Computed values

r2SCAN+rVV10 gives rhombohedral C1 Nb2 S2 (R3̄m, no. 166) a volume per atom of 16.0 Å^3/atom. As measured, it has a volume of 15.76 Å³/atom (diffraction).
G0W0@r2SCAN (with r2SCAN's spin-orbit coupling added) predicts that monoclinic O5 Ta1 V1 (Cc, no. 9) has a calculated G0W0+SOC direct band gap of 4.23 eV and a calculated difference between the direct and fundamental band gaps (G0W0+SOC) of 0.16 eV.
DD-r2SCANH with spin-orbit coupling gives rhombohedral F6 Li1 Nb1 (R3̄, no. 148) an offset of the lowest direct gap above the band gap computed with DD-r²SCANH of 0.05 eV.
r2SCAN predicts that 2H-SnS₂ (P3̄m1, no. 164) (temperature: 600, doping: 20) has a transport effective mass of electrons for n = 10²⁰ cm⁻³ at 600 K of 0.57 m0, an n-type Fermi surface complexity factor Nv*K* at 10²⁰ cm⁻³ and 600 K of 6.7, a best-axis power factor S²σ at optimal electron doping at 600 K for a relaxation time of 10 fs of 80.8 μW/(cm K²), a hole m*_cond at p = 10²⁰ cm⁻³ and 600 K of 1.72 m0, a complexity factor Nv*K* at a hole doping level of 10²⁰ cm⁻³ and T = 600 K of 7.9 and a (S²σ)_max for hole doping along the highest-PF axis (CRTA, τ = 10 fs, T = 600 K) of 100.6 μW/(cm K²).
a calculation of effective masses (r2SCAN on HSE06's structure, without spin-orbit coupling) predicts that tetragonal Ca1 H1 Na2 Sb1 (P4/mmm, no. 123) has a hole effective mass in the lightest direction of 0.35 m0, a maximum eigenvalue of the hole effective-mass tensor of 0.61 m0, an energy separation to the next band at the valence band maximum of 2.24 eV, a smallest vertical gap to the next band up among states near the conduction band edge of 0.00 eV and a minimum VB1–VB2 splitting over states near the VBM of 0.00 eV.
r2SCAN+rVV10 predicts that BaRuSb3 (I4mm) has a net magnetization of 0.00 μ_B/atom.
r2SCAN+rVV10 predicts that rhombohedral Ba1 Cl6 Os1 (R3̄m, no. 166) has a volume per atom of 25.2 Å^3/atom.
r2SCAN predicts that triclinic Ni1 S6 V3 (P1̄, no. 2) has an E_form of -1.01 eV per atom.
HSE06 gives rhombohedral Ag1 In1 Se2 (R3̄m, no. 166) a calculated bandgap of 0.09 eV. Experiment gives Ag1 In1 Se2 (chalcopyrite, I-42d) a band gap of 1.24 eV (300 K).
r2SCAN+rVV10 predicts that rhombohedral B1 S2 Ta2 (R3̄m, no. 166) has a density ρ of 8.88 g/cm^3, an energy relative to competing phases of 55 meV atom⁻¹, a cohesive energy (E_coh) of 6.90 eV per atom and a DOS at EF of 0.26 per eV per atom.
r2SCAN+U gives triclinic F5 Mn2 (P1̄, no. 2) a volume per atom of 13.3 Å^3/atom.
r2SCAN gives orthorhombic Ac1 O2 Pr1 Te1 (Cmcm, no. 63) a density ρ of 7.50 g/cm^3 and an energy relative to competing phases of 4 meV atom⁻¹.